Simulation summary

At the DFT (PBEsol) level, GaB4P4Sb [I-4] shows a theoretical largest eigenvalue gap in the neighborhood of the Fermi level of 0.939 eV and a theoretical electronic gap between occupied and empty levels of 0.939 eV.
At the hybrid DFT (HSE06) level, Br substituting for O (site 2 of 4) in α-Cu3V2O8 [P-1] (1 in 16) (remark: doubtful) shows a theoretical largest eigenvalue gap in the neighborhood of the Fermi level of 1.585 eV. In experiments on undoped Cu3V2O8 (P-1), the band gap is 2.18 eV (powder, diffuse reflectance).
At the hybrid DFT (HSE06) level, the neutral Rb_i defect in triclinic Rb4CuSi2O7 [P-1, #2] (simulation box of 28 atoms) (remark: doubtful) shows a theoretical largest eigenvalue gap in the neighborhood of the Fermi level of 2.556 eV.
At the hybrid DFT (HSE06) level, the Zn_Bi defect (3-fold site) in rhombohedral CaBi2TiO6 [R3, #146] (1 out of 6) shows a theoretical largest eigenvalue gap in the neighborhood of the Fermi level of 2.623 eV, a theoretical electronic gap between occupied and empty levels of 0.840 eV, a net spin magnetic moment per cell of 1 μ_B and a largest atomic spin magnetic moment of 0.217 μ_B.
At the DD-r2SCANH level, monoclinic Mg3Sc2SiO8 [Cm, #8] shows a theoretical largest eigenvalue gap in the neighborhood of the Fermi level of 7.186 eV and a theoretical electronic gap between occupied and empty levels of 7.186 eV.
At the DFT (r2SCAN) level, the S_At defect (site 1 of 2) in rhombohedral LaFAt2 [R3m, #160] (1 out of 14) shows a theoretical largest eigenvalue gap in the neighborhood of the Fermi level of 2.519 eV and a theoretical electronic gap between occupied and empty levels of 0.000 eV.
At the optB88-vdW level, the La_Sr defect in monoclinic Sr2VPO7 [Cm, #8] (1 out of 6) shows a theoretical largest eigenvalue gap in the neighborhood of the Fermi level of 3.243 eV and a theoretical electronic gap between occupied and empty levels of 0.000 eV.
According to hybrid DFT (HSE06), C substituting for Al in RuAl2 [Fddd] (1 in 32) has a theoretical largest eigenvalue gap in the neighborhood of the Fermi level of 0.587 eV and a theoretical electronic gap between occupied and empty levels of 0.000 eV. Experimentally, undoped RuAl2 (Fddd) has a band gap of 0.3 eV (polycrystal, 95% dense, Arrhenius fit of resistivity above 500 K).
According to hybrid DFT (HSE06), a neutral S interstitial in Cd7ZnS7Te [R3m] (48-atom cell) (remark: doubtful: the cell, or its vacuum, may be too small for this result) has a theoretical largest eigenvalue gap in the neighborhood of the Fermi level of 1.197 eV and a theoretical electronic gap between occupied and empty levels of 1.197 eV.
At the HISS level, the neutral Va_S defect (4-fold site) in monoclinic NaCdSbS3 [C2/c, #15] (simulation box of 24 atoms) shows a theoretical largest eigenvalue gap in the neighborhood of the Fermi level of 1.928 eV and a theoretical electronic gap between occupied and empty levels of 1.928 eV.
At the MS-B86bl level, monoclinic HfCl2Br2 [P2/c, #13] shows a theoretical largest eigenvalue gap in the neighborhood of the Fermi level of 3.636 eV and a theoretical electronic gap between occupied and empty levels of 3.636 eV.
According to hybrid DFT (HSE06), monoclinic GaAl2PSb2 [Cm, #8] has a theoretical largest eigenvalue gap in the neighborhood of the Fermi level of 1.357 eV and a theoretical electronic gap between occupied and empty levels of 1.357 eV.
According to hybrid DFT (HSE06), Te substituting for V in Zn3V2O8 [Cmce] (1 in 4) has a theoretical largest eigenvalue gap in the neighborhood of the Fermi level of 1.614 eV, a theoretical electronic gap between occupied and empty levels of 1.614 eV, a net spin magnetic moment per cell of 1 μ_B and a largest atomic spin magnetic moment of 0.336 μ_B. Measurements on undoped Zn3V2O8 (Cmce) find a band gap of 2.96 eV (powder, UV-vis absorption edge with integrating sphere).
According to DD-PBE0, the Te_S defect (site 1 of 3) in trigonal Cd2Zn4S3Se3 [P3m1, #156] (1 out of 12) has a theoretical largest eigenvalue gap in the neighborhood of the Fermi level of 1.833 eV and a theoretical electronic gap between occupied and empty levels of 1.833 eV.
At the DD-RSH-CAM level, TlBC4N4 [C2/c] shows a theoretical largest eigenvalue gap in the neighborhood of the Fermi level of 8.015 eV and a theoretical electronic gap between occupied and empty levels of 8.015 eV.
At the CAM-B3LYP level, tetragonal Ba4Sn3O10 [I4/mmm, #139] shows a theoretical largest eigenvalue gap in the neighborhood of the Fermi level of 6.223 eV and a theoretical electronic gap between occupied and empty levels of 6.223 eV.